Simulation summary

Co3RuSi8 (Cmmm); DFT (PBE) (remark: doubtful: it includes the strain energy of another functional's geometry); enthalpy of formation: -0.38 eV atom⁻¹
cubic perovskite SrTiO3, initialized in Pm-3m symmetry; LAK; volume per atom: 12.2 Å³ per atom [lab value: volume 11.91 Å³/atom (diffraction)]
NbO2, nanosheet, uniaxial ε = -0.8% along the shortest lattice translation; PET-OMAD-S (machine-learned potential) (remark: doubtful); E(ε) − E(0): 0.678 meV per atom; in-plane uniaxial stress (+ tensile, − compressive): -1.049 N/m
InAl2BP4 (P3m1); PET-OMAD-S (machine-learned potential); volume per atom: 19.3 Å³ per atom
GaS, sheet; DFT (PBE) (remark: doubtful); E_vac − E_CBM: 3.82 eV
Ta3NbO10 (Amm2), under 4.5 GPa; DFT (PBEsol); calculated minimum vertical band gap: 3.080 eV
CuSnO2 (P4mm), (001) in-plane biaxial strain of -1%; rev-vdW-DF2; strain along the (001) plane normal: 1.776 %
Cs2LiMnF6 (Fm-3m); PBE+U; net spin moment: 0.40 μ_B/atom